First-principles data

crystal, symmetry, system, measured, method, remark, result
ScInN2, "P4/mmm, No. 123", uniaxial strain ∥ [001]: +0.75%, -, PBEsol, -, lowest zone-centre optic mode frequency (negative when imaginary) 150.7 cm⁻¹
Al3GaAs4, "P-43m, No. 215", -, -, PBE, -, average electron effective mass 0.14 m_e
CsKMoF6, F-43m, -, -, LDA, -, formation enthalpy -2.8 eV per atom
hexagonal lanthanum oxysulfide, -, under biaxial strain of +1.2% in the (11-20) plane, -, PET-OMat-S (machine-learned potential), -, lowest zone-centre optic mode frequency (negative when imaginary) 94.88 cm⁻¹
MgTiO3 (magnesium titanate), "R3c, No. 161", fixed MgSiO3 cell, "unstrained MgTiO3 (R-3): highest zone-centre phonon = 714 cm⁻¹ (powder, 293 K, Raman spectroscopy)", PBE, without LO-TO splitting, top zone-centre optical mode 903 cm⁻¹
Ba3Hf2SnO9, "P4/mmm, No. 123", -, -, PBEsol, -, hole effective mass (harmonic mean over directions) 1.277 m_e
TiBiO3, Pm-3m, -, -, PET-OMat-S (machine-learned potential), -, mean atomic volume 12 Å3/atom
TiNbAl6, "Cmmm, No. 65", -, -, r2SCAN, -, mean atomic volume 16 Å3/atom
WMoSe4, -, "two-dimensional structure, in-plane strain: +4.5%, biaxial", -, SevenNet-0 (machine-learned potential), -, strain-induced change in total energy 49.61 meV atom⁻¹; avg. in-plane σ2D (tension > 0) 5.074 N/m
ErNi9Ge4, "I4/mcm, No. 140", -, -, PBE, -, formation enthalpy -0.4 eV per atom
HfPtS4, "P3m1, No. 156", -, -, PET-OMat-S+D3(BJ) (machine-learned potential), -, mean atomic volume 20 Å3/atom
NbWMo2S8, "P-6m2, No. 187", at p = 1.5 GPa, -, r2SCAN+rVV10+SOC, -, mean atomic volume 18 Å3/atom
ZrSeTe, -, sheet, -, PBEsol, -, mean in-plane stiffness (2D Young's modulus) 48.61 N/m
Mn2CoFe, "P4/mmm, No. 123", -, -, MEAM (force field), -, lowest zone-centre optic mode frequency (negative when imaginary) 174.5 cm⁻¹
CaBi2O4, "Cmcm, No. 63", -, -, PBE, -, mass per unit volume 7.747 g/cc; ⟨dNN⟩ 2.367 angstrom; a 3.413 angstrom; unit-cell parameter b 11.48 angstrom; cell parameter along the c axis 11.42 angstrom; minimum pair distance r_min around Bi sites 2.313 angstrom
TmVNi3B, "P6/mmm, No. 191", -, -, PBE, -, mean atomic volume 13 Å3/atom
PbSrTi2O6, "P4mm, No. 99", -, -, WC, -, formation enthalpy -2.9 eV per atom
CuAl5Se8, F-43m, -, -, optB88-vdW, -, mean atomic volume 22 Å3/atom
2H-silicon carbide, -, -, SiC (phase not stated): electron mass = 0.6 m_e (mean value), GLLB-SC, -, average electron effective mass 0.37 m_e
VS2 (vanadium disulfide), -, "two-dimensional structure, in-plane strain: +2.4%, biaxial", -, r2SCAN, doubtful, average DOS within approximately ±0.2 eV of the Fermi level 0.314 states/eV per atom; maximum site-projected spin moment 1.032 μ_B
α-silicon nitride, -, -, "optical gap = 5.6 eV (powder, diffuse reflectance edge)", PBE, -, calculated bandgap 4.6 eV
Li8RhO6, P63cm, -, -, MACE-MPA-0 (machine-learned potential), -, elastic stiffness coefficient c44 39.61 GPa; Poisson's ratio (Voigt–Reuss–Hill average) 0.308; polycrystalline longitudinal elastic wave velocity vl 6.467 km/s; transverse acoustic velocity vT in polycrystalline form 3.404 km/s; Debye temperature (elastic) 530.2 K
cubic MoC, Fm-3m, on the lattice of NbC, -, PET-OMat-S (machine-learned potential), without LO-TO splitting, top zone-centre optical mode 228 cm⁻¹
Ni2GeSi, "P2_1/m, No. 11", "+2% biaxial strain parallel to (001), zero out-of-plane strain", -, optB88-vdW, -, average DOS within approximately ±0.2 eV of the Fermi level 0.275 states/eV per atom